Computed values

crystal	symmetry	case	observed	method	remark	result
alpha-Ti	-	-	plasma energy 2.52 eV (Drude fit by eye to infrared optical constants)	PBEsol	-	density of states N(E) averaged over approximately E_F ± 0.2 eV 1.068 states/eV per atom; Fermi-surface average of v_F 2.742 10⁵ m/s; free-carrier plasma energy averaged over all directions 3.948 eV; intraband plasma energy for polarisation parallel to the basal plane 3.913 eV; free-carrier plasma energy in the c direction 4.017 eV; direction-averaged ρλ 11.36 10⁻¹⁶ Ω m²
L21 Ni2CuSn	-	under uniaxial strain of -1.2% in the [111] direction	-	PBE	-	density of states N(E) averaged over approximately E_F ± 0.2 eV 0.559 states/eV per atom; Fermi-surface average of v_F 6.071 10⁵ m/s; E_strain 1.414 meV per atom; tension-positive uniaxial stress -2.823 GPa
Hf3SnO8	P-4m2	-	-	HSE06@PBE	-	calculated VBM–CBM gap 4.18 eV
WMoGeSi3	Amm2	-	-	PBE	doubtful: it includes the strain energy of another functional's geometry	E_form -0.24 eV per atom
ZrMoN2	P-3m1	under uniaxial strain of -2% in the [1-100] direction	-	MACE-MPA-0 (machine-learned potential)	-	E_strain 3.837 meV per atom; tension-positive uniaxial stress -5.533 GPa
Fe2Co	R32	-	-	PBE	-	density of states N(E) averaged over approximately E_F ± 0.2 eV 1.393 states/eV per atom
ordered InSe0.5S0.5	R3m	-	-	PBEsol+D3(BJ)	-	C13 20.25 GPa; C33 49.98 GPa; C44 14.38 GPa; Voigt-Reuss-Hill Poisson ratio ν_VRH 0.283
Sc5AlN6	P3m1	on the lattice of Ga5AlN6	-	PBEsol	-	bulk elastic modulus 239 GPa
SnCuO2	-	sheet, uniaxial strain of +4.5% in the sheet plane, transverse to the shortest primitive vector	-	PBEsol	-	calculated VBM–CBM gap 0.00 eV
CaCoV3O10	P-1	-	-	PBE+U	-	length of lattice vector a 6.165 Å; lattice constant b 7.350 Å; cell length c 9.063 Å
Sc5In2N7	I4/mmm	(110)-plane biaxial strain: -2%	-	r2SCAN	-	electron effective mass 0.29 mₑ
Co3InFeO6	Cm	-	-	PBE+U	-	E_form -1.55 eV per atom
CrSBr	-	sheet, +2.4% uniaxial strain in its plane, at right angles to a shortest lattice vector, other dimensions held	-	PBEsol+U	-	magnetization M 1.00 μ_B/atom
Zr4CN3	Cmmm	(001)-plane biaxial strain: +1.5%	-	PBE	-	first-shell N bond distance (max.) 2.375 Å; out-of-plane strain ε_⊥ for the (001) orientation -0.911 %
Ta2O5	Pbam	(010)-plane biaxial strain: +2.4%	-	LDA	-	E_strain 2.510 meV per atom; mean in-plane stress σ_∥ (positive = tensile) 1.222 GPa
2H-AgGaO2	-	-	-	PET-OMat-S (machine-learned potential)	-	relative total energy (I-42d phase taken as zero) -74.60 meV per atom
ordered Sc0.8Ga0.2N	C2/m	-	-	LDA	doubtful: it includes the strain energy of another functional's geometry	E_form -1.94 eV per atom
Ge4SeTe3	C2/m	-	-	LDA	-	atomic volume 24.3 Å³ per atom
low-temperature 4H-SrMnO3	-	(001)-plane biaxial strain: -1.5%	-	SevenNet-l3i5+D3(BJ) (machine-learned potential)	not the ground state	E_strain 4.237 meV per atom; mean in-plane stress σ_∥ (positive = tensile) -3.865 GPa
AuAl2Bi2	C2/c	under uniaxial strain of +0.5% in the [001] direction	-	PBEsol	-	atomic volume 23.5 Å³ per atom
HfNb2N3	P-3m1	-	-	PET-OMat-S (machine-learned potential)	-	atomic volume 11.3 Å³ per atom
2H-SnS2	P-3m1	-3.6% (0001) biaxial strain, out-of-plane dimension fixed	-	PBE+D3(BJ)	-	E_strain 32.12 meV per atom; mean in-plane stress σ_∥ (positive = tensile) -6.785 GPa
In2PN	R3m	-	-	r2SCAN	-	density of states N(E) averaged over approximately E_F ± 0.2 eV 0.092 states/eV per atom
ordered In0.5Ga0.5P0.25As0.75	Pm	(001)-plane biaxial strain: -3.6%	-	PBEsol	-	atomic volume 23.4 Å³ per atom